Calculated properties

SmBS3 (Pna2_1), T = 600 K; r²SCAN; lattice thermal conductivity (a) 0.88 W/(m K); lattice thermal conductivity (b) 0.81 W/(m K); lattice thermal conductivity (c) 1.1 W/(m K)
Ag2ZnSiTe4 (I-42m), T = 300 K; r2SCAN+rVV10; lattice thermal conductivity 1.2 W/(m K); isotopically pure lattice thermal conductivity 1.2 W/(m K); lattice thermal conductivity in 100 nm grains 0.92 W/(m K); lattice thermal diffusivity 0.90 mm²/s; isochoric heat capacity 1.35 MJ/(m³ K); heat capacity weighted anharmonic linewidth percent of frequency 4.1
SrZnMn(PO4)2 (P-1), T = 600 K; r2SCAN+U; lattice thermal conductivity 1.4 W/(m K); isotopically pure lattice thermal conductivity 1.4 W/(m K); lattice thermal conductivity in 100 nm grains 1.3 W/(m K); lattice thermal diffusivity 0.47 mm²/s; isochoric heat capacity 2.99 MJ/(m³ K); heat capacity weighted anharmonic linewidth percent of frequency 6.3
yttrium(III) telluride (Fddd), T = 600 K; r2SCAN+rVV10; lattice thermal conductivity 1.5 W/(m K); isotopically pure lattice thermal conductivity 1.5 W/(m K); lattice thermal conductivity in 100 nm grains 1.0 W/(m K); lattice thermal diffusivity 1.2 mm²/s; isochoric heat capacity 1.19 MJ/(m³ K); heat capacity weighted anharmonic linewidth percent of frequency 2.3
In2S5 (Cc), T = 300 K; r2SCAN+rVV10; lattice thermal conductivity (a) 1.1 W/(m K); lattice thermal conductivity (b) 0.50 W/(m K); lattice thermal conductivity (c) 0.73 W/(m K)
triclinic WO3 (P-1), at 600 K; r²SCAN; lattice thermal conductivity 3.9 W/(m K); isotopically pure lattice thermal conductivity 3.9 W/(m K); lattice thermal conductivity in 100 nm grains 3.6 W/(m K); lattice thermal diffusivity 1.4 mm²/s; isochoric heat capacity 2.79 MJ/(m³ K); heat capacity weighted anharmonic linewidth percent of frequency 4.0
BaTm2O4 (Pnma), T = 600 K; r²SCAN; lattice thermal conductivity 3.5 W/(m K); isotopically pure lattice thermal conductivity 3.5 W/(m K); lattice thermal conductivity in 100 nm grains 2.8 W/(m K); lattice thermal diffusivity 1.3 mm²/s; isochoric heat capacity 2.66 MJ/(m³ K); heat capacity weighted anharmonic linewidth percent of frequency 4.6
Ga3AsSe3 (Cm), T = 600 K; r2SCAN+rVV10; lattice thermal conductivity 3.6 W/(m K); isotopically pure lattice thermal conductivity 3.6 W/(m K); lattice thermal conductivity in 100 nm grains 2.6 W/(m K); lattice thermal diffusivity 2.1 mm²/s; isochoric heat capacity 1.69 MJ/(m³ K); heat capacity weighted anharmonic linewidth percent of frequency 2.0
GaSiTe3 (P-31m), T = 300 K; r2SCAN+rVV10; lattice thermal conductivity (a) 1.5 W/(m K); lattice thermal conductivity (b) 1.5 W/(m K); lattice thermal conductivity (c) 0.73 W/(m K)
Sr3Pd2O6 (C2/c), T = 600 K; r²SCAN; lattice thermal conductivity (a) 2.9 W/(m K); lattice thermal conductivity (b) 1.9 W/(m K); lattice thermal conductivity (c) 3.0 W/(m K)
ordered SrTe0.75Se0.25 (P2/c), T = 600 K; r2SCAN+rVV10; lattice thermal conductivity 2.7 W/(m K); isotopically pure lattice thermal conductivity 2.7 W/(m K); lattice thermal conductivity in 100 nm grains 2.1 W/(m K); lattice thermal diffusivity 2.3 mm²/s; isochoric heat capacity 1.17 MJ/(m³ K); heat capacity weighted anharmonic linewidth percent of frequency 2.8
CaNb2O3(PO4)2 (C2/c), T = 600 K; r²SCAN; lattice thermal conductivity 2.0 W/(m K); isotopically pure lattice thermal conductivity 2.0 W/(m K); lattice thermal conductivity in 100 nm grains 1.9 W/(m K); lattice thermal diffusivity 0.71 mm²/s; isochoric heat capacity 2.76 MJ/(m³ K); heat capacity weighted anharmonic linewidth percent of frequency 5.7
CaCoP2O7 (P-1), T = 600 K; r2SCAN+U; lattice thermal conductivity (a) 1.3 W/(m K); lattice thermal conductivity (b) 1.6 W/(m K); lattice thermal conductivity (c) 1.4 W/(m K)
orthorhombic palladium disulfide, T = 600 K; r2SCAN+rVV10; lattice thermal conductivity 10 W/(m K); isotopically pure lattice thermal conductivity 10 W/(m K); lattice thermal conductivity in 100 nm grains 6.5 W/(m K); lattice thermal diffusivity 4.8 mm²/s; isochoric heat capacity 2.10 MJ/(m³ K); heat capacity weighted anharmonic linewidth percent of frequency 1.6
aluminum oxyfluoride (Pnma), T = 300 K; r²SCAN; lattice thermal conductivity 6.0 W/(m K); isotopically pure lattice thermal conductivity 6.0 W/(m K); lattice thermal conductivity in 100 nm grains 4.6 W/(m K); lattice thermal diffusivity 2.2 mm²/s; isochoric heat capacity 2.76 MJ/(m³ K); heat capacity weighted anharmonic linewidth percent of frequency 1.7
silver indium tungstate (C2/c), T = 300 K; r²SCAN; lattice thermal conductivity 3.8 W/(m K); isotopically pure lattice thermal conductivity 3.8 W/(m K); lattice thermal conductivity in 100 nm grains 2.8 W/(m K); lattice thermal diffusivity 1.5 mm²/s; isochoric heat capacity 2.51 MJ/(m³ K); heat capacity weighted anharmonic linewidth percent of frequency 2.0
CaMnRuO6 (P312), T = 600 K; r2SCAN+U (remark: metallic, and in good metals electrons carry most of the heat; the lattice part leaves out scattering by electrons, so may be too high); lattice thermal conductivity (a) 3.3 W/(m K); lattice thermal conductivity (b) 3.3 W/(m K); lattice thermal conductivity (c) 1.7 W/(m K)
Cu2CdSnTe4 (I-42m), at 300 K; r2SCAN+rVV10; lattice thermal conductivity 4.9 W/(m K); isotopically pure lattice thermal conductivity 5.0 W/(m K); lattice thermal conductivity in 100 nm grains 2.5 W/(m K); lattice thermal diffusivity 3.7 mm²/s; isochoric heat capacity 1.35 MJ/(m³ K); heat capacity weighted anharmonic linewidth percent of frequency 1.9
Ba2Zn2As2O (C2/m), T = 300 K; r²SCAN; lattice thermal conductivity (a) 2.6 W/(m K); lattice thermal conductivity (b) 3.0 W/(m K); lattice thermal conductivity (c) 2.0 W/(m K)
Cu3MnSe2S2 (C2), T = 300 K; r²SCAN (remark: metallic, and in good metals electrons carry most of the heat; the lattice part leaves out scattering by electrons, so may be too high); lattice thermal conductivity (a) 4.0 W/(m K); lattice thermal conductivity (b) 3.6 W/(m K); lattice thermal conductivity (c) 3.8 W/(m K)
arsenopyrite-type rhodium diphosphide (P2_1/c), T = 300 K; r²SCAN; lattice thermal conductivity 44 W/(m K); isotopically pure lattice thermal conductivity 44 W/(m K); lattice thermal conductivity in 100 nm grains 18 W/(m K); lattice thermal diffusivity 19 mm²/s; isochoric heat capacity 2.28 MJ/(m³ K); heat capacity weighted anharmonic linewidth percent of frequency 0.26
Zn3WN4 (I-42m), T = 600 K; r²SCAN; lattice thermal conductivity 19 W/(m K); isotopically pure lattice thermal conductivity 20 W/(m K); lattice thermal conductivity in 100 nm grains 10 W/(m K); lattice thermal diffusivity 6.0 mm²/s; isochoric heat capacity 3.13 MJ/(m³ K); heat capacity weighted anharmonic linewidth percent of frequency 1.5
CoSc2O4 (Fd-3m), T = 600 K; r2SCAN+U; lattice thermal conductivity 8.3 W/(m K); isotopically pure lattice thermal conductivity 8.3 W/(m K); lattice thermal conductivity in 100 nm grains 5.4 W/(m K); lattice thermal diffusivity 2.6 mm²/s; isochoric heat capacity 3.23 MJ/(m³ K); heat capacity weighted anharmonic linewidth percent of frequency 3.4
calcium pyrotantalate (C2/m), T = 600 K; r²SCAN; lattice thermal conductivity 2.6 W/(m K); isotopically pure lattice thermal conductivity 2.6 W/(m K); lattice thermal conductivity in 100 nm grains 2.1 W/(m K); lattice thermal diffusivity 1.1 mm²/s; isochoric heat capacity 2.38 MJ/(m³ K); heat capacity weighted anharmonic linewidth percent of frequency 5.8
Al7C3N3 (P63mc), at 300 K; r²SCAN; lattice thermal conductivity (a) 48 W/(m K); lattice thermal conductivity (b) 48 W/(m K); lattice thermal conductivity (c) 27 W/(m K)
ordered AgGaTe1.5Se0.5 (C2), T = 300 K; r2SCAN+rVV10; lattice thermal conductivity 1.0 W/(m K); isotopically pure lattice thermal conductivity 1.1 W/(m K); lattice thermal conductivity in 100 nm grains 0.77 W/(m K); lattice thermal diffusivity 0.76 mm²/s; isochoric heat capacity 1.39 MJ/(m³ K); heat capacity weighted anharmonic linewidth percent of frequency 4.0
permingeatite (Cu3SbSe4), T = 300 K; r²SCAN; lattice thermal conductivity (a) 4.9 W/(m K); lattice thermal conductivity (b) 4.9 W/(m K); lattice thermal conductivity (c) 4.2 W/(m K); vs measured: thermal conductivity = 3.11 W/(m K) (polycrystal, 300 K, laser flash)
InAl2P3 (Cc), T = 300 K; r²SCAN; lattice thermal conductivity 24 W/(m K); isotopically pure lattice thermal conductivity 24 W/(m K); lattice thermal conductivity in 100 nm grains 7.2 W/(m K); lattice thermal diffusivity 15 mm²/s; isochoric heat capacity 1.59 MJ/(m³ K); heat capacity weighted anharmonic linewidth percent of frequency 0.48
Ba3Mn2S6 (I4/mmm), T = 300 K; r2SCAN+rVV10 (remark: metallic, and in good metals electrons carry most of the heat; the lattice part leaves out scattering by electrons, so may be too high); lattice thermal conductivity 1.9 W/(m K); isotopically pure lattice thermal conductivity 2.0 W/(m K); lattice thermal conductivity in 100 nm grains 1.6 W/(m K); lattice thermal diffusivity 1.3 mm²/s; isochoric heat capacity 1.55 MJ/(m³ K); heat capacity weighted anharmonic linewidth percent of frequency 2.6
TlBS2 (R-3m), T = 300 K; r²SCAN; lattice thermal conductivity (a) 1.1 W/(m K); lattice thermal conductivity (b) 1.1 W/(m K); lattice thermal conductivity (c) 0.32 W/(m K)
ErCuS2 (Pnma), T = 300 K; r²SCAN; lattice thermal conductivity 2.1 W/(m K); isotopically pure lattice thermal conductivity 2.2 W/(m K); lattice thermal conductivity in 100 nm grains 1.5 W/(m K); lattice thermal diffusivity 1.1 mm²/s; isochoric heat capacity 1.91 MJ/(m³ K); heat capacity weighted anharmonic linewidth percent of frequency 4.6
RaAl4S7 (Pmn2_1), T = 300 K; r²SCAN; lattice thermal conductivity (a) 1.0 W/(m K); lattice thermal conductivity (b) 1.4 W/(m K); lattice thermal conductivity (c) 1.9 W/(m K)